At the PET-MAD-S 1.6+D3(BJ) (machine-learned potential) level, YSc₂AlN₄ (#160) (remark: without LO-TO splitting) shows a highest Γ-point phonon frequency of 712 cm-1.

According to GFN1-xTB (tight binding), Ti₂CN (#123) (uniaxial strain ∥ [100]: -0.8%) (remark: without LO-TO splitting) has a highest Γ-point phonon frequency of 498 cm-1.

According to PET-OMat-S (machine-learned potential), MnPtAs (#216) (remark: without LO-TO splitting) has a highest Γ-point phonon frequency of 191 cm-1.

According to SevenNet-l3i5+D3(BJ) (machine-learned potential), In₃GaSe₃S (#156) (remark: without LO-TO splitting) has a highest Γ-point phonon frequency of 270 cm-1.

At the PET-MAD-S 1.6 (machine-learned potential) level, Ra2SrP2O8 (R-3m) (remark: without LO-TO splitting) shows a highest Γ-point phonon frequency of 1019 cm-1.

At the r2SCAN+D3(BJ) level, LiAsF4 (C2/m) (remark: without LO-TO splitting) shows a highest Γ-point phonon frequency of 466 cm-1.

In experiments on CrN (Fm-3m), the highest zone-centre phonon is 403 cm⁻¹ (film, 300 K, far-infrared ellipsometry). According to PET-OMat-S (machine-learned potential), rocksalt chromium nitride (remark: not the ground state; without LO-TO splitting) has a highest Γ-point phonon frequency of 188 cm-1.

At the optB86b-vdW level, titanium monosilicide (TiSi) (#65) ((010)-plane biaxial strain: +1%) (remark: without LO-TO splitting) shows a highest Γ-point phonon frequency of 349 cm-1.

At the DFT (PBE) level, Hg2AuBi (F-43m) (remark: without LO-TO splitting) shows a highest Γ-point phonon frequency of 62 cm-1.

At the SevenNet-0 (machine-learned potential) level, SrPbSn2O6 (I-42m) (remark: without LO-TO splitting) shows a highest Γ-point phonon frequency of 714 cm-1.

Experiment gives TeO2 (P43212) a highest zone-centre phonon of 786 cm⁻¹ (single crystal, 85 K, Raman scattering). According to DFT (PBE), paratellurite (tellurium dioxide) (remark: without LO-TO splitting) has a highest Γ-point phonon frequency of 727 cm-1.

According to SevenNet-l3i5+D3(BJ) (machine-learned potential), In₂GeSiO₇ (#8) (remark: without LO-TO splitting) has a highest Γ-point phonon frequency of 1043 cm-1.

According to SevenNet-0+D3(BJ) (machine-learned potential), HfTiS₄ (#10) (remark: without LO-TO splitting) has a highest Γ-point phonon frequency of 339 cm-1.

According to SevenNet-0+D3(BJ) (machine-learned potential), Cd₂ZnO₃ (#44) (remark: without LO-TO splitting) has a highest Γ-point phonon frequency of 488 cm-1.

As measured, ZnS (F-43m) has a highest zone-centre phonon of 277 cm⁻¹ (Raman scattering at room temperature). At the DFT (PBE) level, 4H-ZnS (P63mc) (started as P63mc (form 1)) (remark: without LO-TO splitting) shows a highest Γ-point phonon frequency of 325 cm-1.

According to PET-MAD-S 1.6 (machine-learned potential), K₂LiAs (#194) (remark: without LO-TO splitting) has a highest Γ-point phonon frequency of 273 cm-1.

At the GFN1-xTB (tight binding) level, W₂TiSnS₈ (#187) (remark: doubtful: it relaxed to a cell whose proportions differ from the given one's by over 8%; without LO-TO splitting) shows a highest Γ-point phonon frequency of 424 cm-1.

According to PET-MAD-S 1.6 (machine-learned potential), Hf₄TaN₅ (#139) (remark: without LO-TO splitting) has a highest Γ-point phonon frequency of 564 cm-1.

According to DFT (PBE), Li₂CuBi (#225) (remark: without LO-TO splitting) has a highest Γ-point phonon frequency of 336 cm-1.

When GaAs (F-43m) is measured, the highest zone-centre phonon is 269.1 cm⁻¹ (polycrystal, 295 K, micro-Raman). According to DFT (LDA), cubic gallium arsenide (remark: without LO-TO splitting) has a highest Γ-point phonon frequency of 274 cm-1.

According to EAM (force field), L10 NiFe (remark: without LO-TO splitting) has a highest Γ-point phonon frequency of 512 cm-1.

At the DFT (LDA) level, TlGa₂P₃ (#119) (remark: without LO-TO splitting) shows a highest Γ-point phonon frequency of 357 cm-1.

According to DFT (r2SCAN), Ag₃SCl (#146) (remark: without LO-TO splitting) has a highest Γ-point phonon frequency of 275 cm-1.

At the MACE-MPA-0 (machine-learned potential) level, Sr₃Pt₂O₇ (#12) (remark: without LO-TO splitting) shows a highest Γ-point phonon frequency of 598 cm-1.

According to MACE-MPA-0 (machine-learned potential), NaAuTe (#194) (uniaxial strain ∥ [0001]: +0.5%) (remark: without LO-TO splitting) has a highest Γ-point phonon frequency of 142 cm-1.

At the SevenNet-l3i5 (machine-learned potential) level, Cd2SeTe (R3m) (on the lattice of Hg2SeTe) (remark: without LO-TO splitting) shows a highest Γ-point phonon frequency of 158 cm-1.

According to MACE-MPA-0 (machine-learned potential), CuAl₃ (#221) (remark: without LO-TO splitting) has a highest Γ-point phonon frequency of 307 cm-1.

According to PET-OMat-S (machine-learned potential), cesium tin(IV) iodide (Cs₂SnI₆) (#225) (remark: without LO-TO splitting) has a highest Γ-point phonon frequency of 147 cm-1.

At the DFT (PBEsol) level, InGaAlSb₃ (#156) (remark: without LO-TO splitting) shows a highest Γ-point phonon frequency of 312 cm-1.

Experimentally, InP (zinc blende (B3), F-43m) has a highest zone-centre phonon of 306.9 cm⁻¹ (confocal micro-Raman). According to DFT (PBEsol), WZ indium phosphide (remark: without LO-TO splitting) has a highest Γ-point phonon frequency of 329 cm-1.

According to PET-OMat-S+D3(BJ) (machine-learned potential), Sb₂Se₂Te (#166) ((0001) in-plane biaxial strain of +3%, no out-of-plane cell relaxation) (remark: without LO-TO splitting) has a highest Γ-point phonon frequency of 167 cm-1.

At the DFT (PBEsol) level, Mg₃CdO₄ (#221) ((110)-plane biaxial strain: +2%) (remark: without LO-TO splitting) shows a highest Γ-point phonon frequency of 557 cm-1.